First-principles data

PbTe5Zn4 (I4/mmm) was studied in r2SCAN, where its formation energy equals -0.21 eV/atom.
Within GFN1-xTB (tight binding), ordered Mo0.75W0.25Se2 (Pm) (remark: doubtful: it relaxed to a cell whose proportions differ from the given one's by over 8%) is found to have a volume of 19.6 Å³/atom.
Ni3Pt4Sn (I4/mmm) (ferromagnetic) was studied in HISS, where its computed band gap equals 0.00 eV.
ScGe2BiTe5 (P3m1) (-3% biaxial strain in the (0001) plane, other dimensions held) was studied in r2SCAN+rVV10, where its mean distance to the nearest neighbour equals 2.896 Å, its shortest distance from Bi to its first shell of neighbours equals 2.978 Å and its longest distance from Bi to its first shell of neighbours equals 3.297 Å.
alpha-CF4 (C2/c) (at 1 GPa) was studied in LDA (remark: doubtful), where its hole mass (harmonic mean over directions) equals 7.614 m_e.
Nb2Fe3Co (R-3m) was studied in MACE-MPA-0 (machine-learned potential) (remark: without LO-TO splitting), where its highest zone-center phonon equals 303 cm-1.
Within MACE-MPA-0 (machine-learned potential), Ca2Pd3AgIn4 (P-4m2) is found to have a shear modulus (Hill average) of 6.55 GPa, a Young's modulus (Hill average) of 18.89 GPa, an elastic constant C11 of 54.03 GPa, an elastic constant C12 of 52.06 GPa, an elastic constant C13 of 60.33 GPa and an elastic constant C33 of 84.87 GPa.
BCo2Ta (P21/c) was studied in HSE06, where its density of states within about 0.4 eV of the Fermi level equals 0.200 states/eV per atom.
Within HSE12s, AlB4CrMn2 (Pmmm) is found to have a volume of 8.1 Å³/atom.
Within r2SCAN, Ac2HfN2S2 (I4/mmm) is found to have a hole mass (harmonic mean over directions) of 0.383 m_e.
CeInPt4 (F-43m) ((001) in-plane biaxial strain of +2%) was studied in HSE06, where its volume equals 18.5 Å³/atom.
δ-NbNi3 was studied in r2SCAN-L, where its density of states within about 0.2 eV of the Fermi level equals 0.661 states/eV per atom.
Al3CoW2 (R-3m) was studied in WC (remark: doubtful: it includes the strain energy of another functional's geometry), where its formation energy equals -0.24 eV/atom.
Within PBEsol0, CdHgSeTe (R3m) (with the lattice vectors of HgMgSeTe) is found to have a computed band gap of 0.70 eV.
Within OFR2, HNZr (P4222) is found to have a formation energy of -1.07 eV/atom.
Within BEEF-vdW, FeRu2 (P21/m) is found to have a density of states within about 0.4 eV of the Fermi level of 1.183 states/eV per atom and a largest spin moment on one atom of 1.842 μB.
Within HISS, Ba3HfP6Zr2 (C2/m) is found to have a volume of 24.7 Å³/atom.
Cu2SiSeS2 (Cc) was studied in LDA, where its electron effective mass equals 0.19 m_e.
tetragonal zircon BiVO4 (I41/amd) (+0.75% uniaxial strain along [001]) was studied in HSE06, where its lattice constant a equals 7.291 Å, its lattice constant c equals 6.468 Å, its density equals 6.257 g/cm³, its mean distance to the nearest neighbour equals 1.820 Å, its shortest distance from V to its first shell of neighbours equals 1.706 Å and its longest distance from V to its first shell of neighbours equals 1.706 Å. When unstrained BiVO4 (dreyerite, I41/amd) is measured, the density is 6.25 g/cm³ (X-ray). When unstrained BiVO4 (dreyerite, zircon type, I41/amd) is measured, a = 7.303 Å (single crystal, X-ray diffraction).
Within r2SCAN+D3(BJ), AsSb2Se2 (C2/m) is found to have a formation energy of -0.20 eV/atom.
InTi8 (I4/mmm) was studied in MACE-MPA-0 (machine-learned potential), where its formation energy equals -0.04 eV/atom.
HfN2Zn (P3m1) was studied in LDA, where its volume equals 11.6 Å³/atom.
PbAg2GeO4 (I222) (at 12 GPa) was studied in r2SCAN, where its lattice constant a equals 5.752 Å, its lattice constant b equals 5.895 Å, its lattice constant c equals 6.318 Å, its density equals 8.675 g/cm³, its mean distance to the nearest neighbour equals 1.974 Å and its shortest distance from Ag to its first shell of neighbours equals 2.214 Å.
Fe3Sn4 (C2/m) was studied in PBEsol, where its lattice constant a equals 12.22 Å, its lattice constant b equals 4.120 Å, its lattice constant c equals 5.245 Å, its density equals 8.515 g/cm³, its mean distance to the nearest neighbour equals 2.570 Å and its β of the conventional cell equals 108.4 °.
Co13Ir3 (Cmm2) was studied in r2SCAN (remark: doubtful: it includes the strain energy of another functional's geometry), where its formation energy equals 0.03 eV/atom.
GaO4P (P6222) was studied in HSE06, where its computed band gap equals 6.50 eV. Experimentally, GaO4P (P3121) has a band gap of 7.1 eV.
Within r2SCAN+D3(BJ)-ATM, Ba2GaNbO6 (P4/mmm) (-2.4% uniaxial strain along [100], other dimensions held) (remark: doubtful) is found to have an electron effective mass of 0.44 m_e.
Within PBEsol, Mo3Pt3Co2 (Pmm2) (+3% shear strain between [001] and [100]) is found to have a magnetic moment of 0.36 μB/atom.
Within HSE06+D3(BJ), C2H5Cl (P21/c) (at 3 GPa) is found to have a volume of 8.5 Å³/atom. As measured, C2H5Cl (P21/c) at ambient pressure has a volume of 10.85 Å³/atom (100 K, diffraction).
Hg2Pb3S4Se (R3m) was studied in MACE-MPA-0+D3(BJ) (machine-learned potential), where its volume equals 24.4 Å³/atom.
CdMgMn2Te4 (R3m) was studied in HSE12s (remark: not the ground state), where its volume equals 34.0 Å³/atom.
S6Si5 (C2/m) (ε_[100] = -0.8%, uniaxial) was studied in r2SCAN, where its lattice constant a equals 6.182 Å, its lattice constant b equals 10.75 Å, its lattice constant c equals 6.257 Å, its density equals 2.800 g/cm³, its mean distance to the nearest neighbour equals 2.350 Å and its shortest distance from Si to its first shell of neighbours equals 2.334 Å.